First-principles data

Formula	Space group	Case	experiment	Theory	Remark	Atomic volume [Å³ per atom]
PbSi3Ge4	Pmm2	-	-	PET-OMAD-S (machine-learned potential)	-	23.4
LuIn2GaO6	R3	-	-	MACE-MPA-0 (machine-learned potential)	-	12.4
2H-Si	-	+1.6% uniaxial strain parallel to [0001]	unstrained Si (Fd-3m): volume 20.02 Å³/atom (diffraction)	rSCAN	-	20.4
NbWSe3Te	P3m1	-	-	vdW-DF	-	25.5
HfZrGe2O8	P-4m2	-	-	PBEsol	-	12.3
C15 ZrW2	-	-1.2% equibiaxial strain in (001)	unstrained ZrW2 (Fd-3m): volume 18.36 Å³/atom (diffraction)	PBE	-	18.5
wurtzite GaP	-	-	GaP (F-43m): volume 20.24 Å³/atom (diffraction)	LDA	-	19.9
Co3Ni2Si10	R-3m	-2.4% equibiaxial strain in (11-20)	-	GFN1-xTB (tight binding)	-	13.8
TaMoC2	Imm2	-	-	r²SCAN	-	11.0
PbSnZr2O6	P4/mmm	-	-	SevenNet-l3i5 (machine-learned potential)	-	14.8
PbMg5S2Se4	Cm	-	-	PBEsol	-	26.6
Mg2SnZnO4	I4mm	-	-	PBEsol	-	11.6
Cu2MnSn	Ama2	+0.5% uniaxial strain along [100]	unstrained Cu2MnSn (Fm-3m): volume 14.72 Å³/atom (diffraction)	PET-OMat-S (machine-learned potential)	not the ground state	14.9
SnSiO4	C2	-	-	PET-OMat-S (machine-learned potential)	-	18.8
SiGeO4	Cmmm	-	-	PBE	-	8.9
TbYNi4	F-43m	-2% equibiaxial strain in (001)	-	PBEsol	-	14.3
cubic AlSb	-	+1.5% equibiaxial strain in (111)	unstrained AlSb (F-43m): volume 28.86 Å³/atom (diffraction)	PBEsol	-	30.0
SiGe7	Pmm2	+2% biaxial strain in the (100) plane	-	CHGNet 0.3.0 (machine-learned potential)	-	23.7
MgZn2S2Se	P3m1	-	-	LAK	-	22.2
Ag4CuAl5	P-6m2	at 4.5 GPa	-	EAM (force field)	doubtful: it relaxed to a cell whose proportions differ from the given one's by over 8%	15.7
Fe2Ni4GeSi	P4/mmm	-1% equibiaxial strain in (001)	-	PET-OMat-S (machine-learned potential)	-	11.4
InB4N5	R3m	-	-	PBE	-	7.8
Ru3PtVSi5	P4mm	-	-	PBE	-	13.1
SbGaSe2Te	R3m	-	-	LDA	-	25.1